Nb5AuBeSi (Fmmm)
functional: r2SCAN meta-GGA
formation energy: -0.3 eV per atom

orthorhombic MnBO₃ (Pnma)
functional: DFT (PBEsol)
formation energy: -2.0 eV per atom

tetragonal PrOs₂Si₂ (I4/mmm)
functional: r2SCAN meta-GGA
formation energy: -0.7 eV per atom

orthorhombic MnCo₂B₂ (Cmmm), spin-restricted
functional: r2SCAN meta-GGA
formation energy: 0.1 eV per atom

orthorhombic Ni₃Rh₅Pt (Cmmm)
functional: r2SCAN meta-GGA
formation energy: 0.0 eV per atom

orthorhombic K₅TlS₃ (Imm2)
functional: r²SCAN+rVV10
formation energy: -1.1 eV per atom

Mo2RuB2 (P4/mbm)
functional: r2SCAN meta-GGA
formation energy: -0.3 eV per atom

cubic Ba₂ScUO₆ (Fm3̄m)
functional: DFT (PBE)
formation energy: -3.3 eV per atom

Co3Ga2Ge2 (R-3m)
functional: r2SCAN meta-GGA
formation energy: -0.1 eV per atom

monoclinic Cs₂Tl₂Al₃F₁₃ (P2/m)
functional: r²SCAN+rVV10
formation energy: -3.4 eV per atom

orthorhombic MgPtGe₂ (Cmcm), spin-restricted
functional: r2SCAN meta-GGA
formation energy: -0.4 eV per atom

RbLi(N3)2 (I4/mcm)
functional: r2SCAN meta-GGA
formation energy: -0.2 eV per atom

monoclinic Hf₆P₂N (C2/m)
functional: r2SCAN meta-GGA
formation energy: -1.2 eV per atom

defect chalcopyrite cadmium thiogallate
functional: r2SCAN meta-GGA
formation energy: -0.8 eV per atom

LiLa2Co6 (I41/amd)
functional: DFT (PBE)
formation energy: 0.0 eV per atom

Nb6InSn (F4132)
functional: DFT (PBE)
formation energy: -0.1 eV per atom

tetragonal Mn₆Ru₂Ag (I4/mmm)
functional: r2SCAN meta-GGA
formation energy: -0.1 eV per atom

rhombohedral K₆PBr₃ (R3̄)
functional: r2SCAN meta-GGA
formation energy: -1.3 eV per atom

tetragonal Ti₂Ta₂VC₅ (I4/mmm)
functional: r2SCAN meta-GGA
formation energy: -0.8 eV per atom

trigonal Cs₂ThCl₆ (P3̄m1)
functional: r²SCAN+rVV10
formation energy: -2.6 eV per atom
experiment: formation enthalpy -2128 kJ/mol (298 K, solution calorimetry in hydrochloric acid)

HgCdAl4O8 (F-43m)
functional: r2SCAN meta-GGA
formation energy: -2.5 eV per atom

ZrCu (Pm-3m), no spin
functional: r2SCAN meta-GGA
formation energy: -0.1 eV per atom

Nb2Se (P4/nmm)
functional: vdW-DF-cx
formation energy: -0.5 eV per atom

tetragonal KLi₂VO₄ (I4̄2m)
functional: r2SCAN meta-GGA
formation energy: -2.5 eV per atom

TlCoCl3 (Pm-3m)
functional: r²SCAN+U
formation energy: -1.1 eV per atom

Ra2SbBr (R-3m)
functional: HSEsol
formation energy: -1.6 eV per atom

CrWCl6 (R3)
functional: r²SCAN+U+rVV10
formation energy: -1.3 eV per atom

tetragonal BaCuSeF (P4/nmm)
functional: HSE06 hybrid DFT
formation energy: -2.2 eV per atom

orthorhombic Rb₂TiSe₃ (Cmcm)
functional: HSEsol
formation energy: -1.4 eV per atom

monoclinic yttrium niobate
functional: r²SCAN+U
formation energy: -3.6 eV per atom

tetragonal UGeSe (P4/nmm)
functional: r2SCAN meta-GGA
formation energy: -1.1 eV per atom

hexagonal La₂Sm₃CuBi₃ (P6₃/mcm)
functional: r2SCAN meta-GGA
formation energy: -0.8 eV per atom